| crystal | space group | case | functional | result | experiment |
|---|---|---|---|---|---|
| monoclinic Ag2SeO3 | No. 14 | P_O defect (site 3 of 3), 8.33% P-doped | r2SCAN | calculated largest gap near E_F 1.324 eV; calculated energy gap between occupied and unoccupied states 0.000 eV | undoped Ag2SeO3 (P21/c): band gap 3.72 eV (powder, diffuse reflectance) |
| TiFeCoGa | F-43m | neutral Fe vacancy, 32-atom cell | r2SCAN | mean outward relaxation of the nearest neighbours around the defect -0.051 angstrom; maximum change in position of a host atom 0.076 angstrom | - |
| orthorhombic MoSTe | No. 44 | - | rev-vdW-DF2 | cell volume per atom 22.2 A^3/atom | - |
| monoclinic ZnHg2SeTe2 | No. 5 | - | r2SCAN | cell volume per atom 29.4 A^3/atom | - |